Computed values

Q: What does r²SCAN give for ordered Na1.5Li0.5ZrSe3 (space group C2/m)?
A: The average distance from Na to its 6 nearest neighbors is 2.952 Å and the average distance from Li to its 6 nearest neighbors is 2.896 Å.

Task: estimate the r²SCAN+SOC result for CrC (space group Fm-3m).
Answer: magnetic moment per atom 0.95 μ_B/atom

Q: What does LDA give for AlPt3 (space group Pm-3m) (-0.8% (110) biaxial strain)?
A: The min. optical phonon freq. at Γ (imag. as negative) is 105.8 1/cm.

Task: estimate the r²SCAN result for AgIrCu2 (space group P4/mmm).
Answer: D_calc 13.16 g/cm3, avg. NN distance rNN 2.602 Å, a 4.390 Å, c lattice constant 2.796 Å and average Ag-site bond length (12 nearest neighbors) 2.718 Å

Q: What does r²SCAN give for Sr4SbPBr2 (space group I-4m2)?
A: The a is 6.382 Å, the c lattice constant is 13.46 Å, the D_calc is 4.018 g/cm3, the avg. NN distance rNN is 3.112 Å, the minimum first-shell coordination distance d_min of Br is 3.193 Å and the longest Br bond length in the first coordination shell is 3.491 Å.

Task: estimate the LDA (VWN) result for ZrTi2S4Se2 (space group P3m1) (keeping the Hf2ZrS4Se2 lattice).
Answer: theoretical Eg 0.16 eV

Q: What does LDA give for Na2LiInCl6 (space group R3)?
A: The theoretical Eg is 3.75 eV.

Q: What does PET-MAD-S 1.6 (machine-learned potential) give for HfRb2Br4I2 (space group C2/m)?
A: The E_f is -1.85 eV per atom.

Task: estimate the r²SCAN result for CaLaNi2Si4 (space group Amm2) (+2% biaxial strain in the (100) plane).
Answer: electronic DOS in a window of about ±0.2 eV centered on the Fermi energy 0.403 states/eV per atom, ΔE vs. the undeformed cell 8.472 meV per atom and avg. in-plane stress (+ = tension) 3.797 GPa

Task: estimate the DD-r²SCANH result for WAlO4 (space group C2/m) (-1% biaxial strain in the (001) plane).
Answer: theoretical Eg 2.87 eV

Task: estimate the PBEsol result for RhKTe2 (space group R-3m) (remark: without LO-TO splitting).
Answer: top zone-centre optical mode 201 1/cm

Task: estimate the HSE06 result for HfCu2Rb2S4 (space group C222) (+3% uniaxial strain parallel to [001]) (remark: doubtful: the k-points may have missed a band edge, or a crossing of bands).
Answer: theoretical Eg 3.21 eV

Q: What does rev-vdW-DF2 give for AgRb2Cs3Sb2 (space group R-3m)?
A: The hole effective mass mh* harmonically averaged over directions is 0.995 m_0.

Q: What does PBEsol give for Ag2ZnSnS4 (space group Pc)?
A: The B0 is 65 GPa.

Task: estimate the MS1 result for AuCs2H (space group R-3m).
Answer: E_f -0.23 eV per atom

Task: estimate the HSE06 result for AlPt7 (space group Fm-3m) (remark: doubtful: it includes the strain energy of another functional's geometry).
Answer: E_f -0.41 eV per atom

Task: estimate the PBEsol result for Ag3Ni2La (space group P6/mmm).
Answer: volume per atom 17.6 Å^3/atom

Q: What does r²SCAN give for InNiYSi2 (space group I-4m2)?
A: The volume per atom is 17.6 Å^3/atom.

Q: What does r²SCAN give for Rb2In4IClBr4 (space group Cmmm)?
A: The average distance from I to its 6 nearest neighbors is 3.439 Å.

Q: What does PBEsol give for Y4AsTe3 (space group Cmmm) (remark: without LO-TO splitting)?
A: The top zone-centre optical mode is 214 1/cm.

Task: estimate the PBEsol result for tetragonal perovskite TiBaO3.
Answer: theoretical Eg 1.85 eV
As measured, it has a band gap of 3.3 eV (n-type).

Q: What does r²SCAN+D3(BJ)-ATM give for NbSrF7 (space group P2_1/m)?
A: The static dielectric constant is 8.6.

Q: What does r²SCAN give for Al2SrS4 (space group I422) (under biaxial strain of +1.6% in the (110) plane, other dimensions fixed)?
A: The ΔE vs. the undeformed cell is 4.200 meV per atom and the avg. in-plane stress (+ = tension) is 1.711 GPa.

Task: estimate the MACE-MPA-0 (machine-learned potential) result for VFe2Ni9 (space group Immm).
Answer: vt (polycrystal) 3.370 km/s and Debye temperature from elastic wave velocities 500.0 K

Q: What does N12 give for L10 CuAu (space group P4/mmm) (-2.4% uniaxial strain parallel to [001])?
A: The volume per atom is 14.5 Å^3/atom.
Measurements on unstrained CuAu (P4/mmm) find a volume of 14.39 Å³/atom (diffraction).

Q: What does r²SCAN give for ordered TaGa0.5Al0.5 (space group C2)?
A: The D_calc is 11.65 g/cm3, the avg. NN distance rNN is 2.648 Å and the average distance from Ga to its 11 nearest neighbors is 2.794 Å.

Q: What does HSE06 give for chalcopyrite AlAgS2 (+1.2% (110) biaxial strain)?
A: The theoretical Eg^dir is 3.138 eV, the ΔE vs. the undeformed cell is 2.019 meV per atom and the avg. in-plane stress (+ = tension) is 1.285 GPa.
Experimentally, unstrained AlAgS2 (I-42d) has a band gap of 3.13 eV (single crystal, room-temperature gap).

Q: What does HSE06 give for L12 AlCu3?
A: The electronic DOS in a window of about ±0.4 eV centered on the Fermi energy is 0.247 states/eV per atom.

Task: estimate the mBEEF result for ordered EuCuSi0.5Ge0.5 (space group P-6m2) (keeping the Ca2Cu2SiGe lattice) (remark: doubtful: it relaxed to a cell whose proportions differ from the given one's by over 8%).
Answer: electronic DOS in a window of about ±0.2 eV centered on the Fermi energy 1.702 states/eV per atom, spin polarisation of the electronic states near the Fermi level 76.99 % and maximum site-projected spin moment 6.605 Bohr magnetons

Q: What does PET-MAD-S 1.6 (machine-learned potential) give for ordered WSi0.75Ge0.25 (space group C2/m)?
A: The E_f is 0.11 eV per atom.

Task: estimate the PET-OMat-S (machine-learned potential) result for AuPd4 (space group C2/m).
Answer: Voigt–Reuss–Hill shear modulus 37.41 GPa, E_Hill 103.9 GPa, Poisson's ratio (Hill) 0.389, vL (polycrystal) 3.969 km/s, vt (polycrystal) 1.693 km/s and Debye temperature from elastic wave velocities 226.8 K

Q: What does rVV10 give for Ir7Hf (space group Fm-3m)?
A: The E_f is -0.37 eV per atom.